DFT results

At the PET-OMat-S (machine-learned potential) level, TiSiC2 in P3m1 shows an average volume per atom of 11.9 Å^3/atom.

According to GGA-PBEsol, In2NP in R3m has an average volume per atom of 20.2 Å^3/atom.

At the GGA-PBE level, Hf2N2S in Immm shows an average volume per atom of 16.6 Å^3/atom.

According to GGA-PBE, Ta5Fe4Sn4 intermetallic in I4/m has an average volume per atom of 17.9 Å^3/atom.

According to PET-MAD-S 1.6 (machine-learned potential), Ta4Nb4SiCN4 in C222 (-1.5% biaxial strain in the (001) plane) has an average volume per atom of 12.9 Å^3/atom.

According to EAM (force field), AlCu intermetallic in R-3m (uniaxial strain ∥ [0001]: -1.2%) has an average volume per atom of 12.9 Å^3/atom. As measured, unstrained AlCu (C2/m) has a volume of 14.03 Å³/atom (diffraction).

At the r2SCAN+rVV10 level, W3Al intermetallic in Immm (uniaxial strain ∥ [001]: +3.6%) shows an average volume per atom of 15.7 Å^3/atom.

At the GFN1-xTB (tight binding) level, TaSi5Ge6 in P-4m2 (at 6 GPa) shows an average volume per atom of 21.4 Å^3/atom.